DFT results

crystal	space group	system	method	net magnetic moment [μB/atom]	observed
lanthanum rhenium iron silicide LaReFeSi2	Imma, #74	-	GGA-PBE	0.0	-
Fe2Pt3Ni3 intermetallic	P4mm, #99	-	r²SCAN	1.2	-
strontium magnesium vanadium oxide Sr5MgV3O12	P31m, #157	-	PBE+U	0.1	-
NaSr4Fe10As10	I4/m	-	GGA-PBE	0.0	-
MnCo3 intermetallic	P4/mmm, #123	-	GGA-PBEsol	2.1	Co0.75Mn0.25 (alloy, Fm-3m): saturation moment per atom 0.5 μB (magnetisation)
AgRu3 intermetallic	Pm-3m, #221	-	LDA	0.0	-
chromium zirconium hafnium nitride CrZrHfN3	I4mm, #107	-	GGA-PBE	0.4	-
MnNi6Al intermetallic	P4/mmm, #123	-	revPBE	0.7	Mn0.5Al0.5Ni3 (alloy, Pm-3m): saturation moment per atom 0.465 μB (Spontaneous magnetisation extrapolated to 0 K)
tungsten iron copper antimonide WFeCu2Sb2	P4mm, #99	uniaxially strained by +3% along [110]	GGA-PBEsol	0.0	-
Mn2OS	P21/m, #11	-2.4% equibiaxial strain in (100)	GGA-PBE	0.0	-
FeCo3PtNi3 intermetallic	P-4m2, #115	-	GGA-PBEsol	1.2	-
iron cobalt nickel boride Fe2CoNiB4	Pm, #6	-	GGA-PBE	0.1	-
Mg4V6WO16	I-43m	-	PBE+U	0.4	-
KFeTe2	C2/c	-1.5% biaxial strain in the (010) plane	HSE	0.0	-
LuVAg intermetallic	Fmm2, #42	with the lattice vectors of LuVCd	revPBE	0.0	-
indium manganese oxide InMnO3	P63/mmc, #194	magnetic ordering: ferromagnetic	r²SCAN	0.8	-
Y4FeGa12 intermetallic	Im-3m, #229	-	GGA-PBE	0.1	-
chromium nickel telluride CrNiTe2	P-3m1, #164	+3% axial strain along [11-20] at fixed cross-section	GGA-PBEsol	0.7	-
Cr2GeO4F2	Pnma, #62	with the lattice vectors of V2GeO4F2	HSEsol	0.7	-
NiFe	R-3m	-	PW91	1.6	Fe0.5Ni0.5 (alloy, Fm-3m): saturation moment per atom 1.69 μB (experimental value quoted from Swartzendruber et al.)
scandium manganese antimonide ScMn2Sb2	P-3m1, #164	+2.4% (0001) biaxial strain, out-of-plane dimension fixed	PW91	0.0	-
FeRhPtAl intermetallic	Pmmm, #47	-	GGA-PBEsol	0.9	-
GdCdBi2 intermetallic	P6/mmm, #191	-	PBE+U	0.0	-
BaSrTbTaO6	F-43m	-	HSE	0.6	-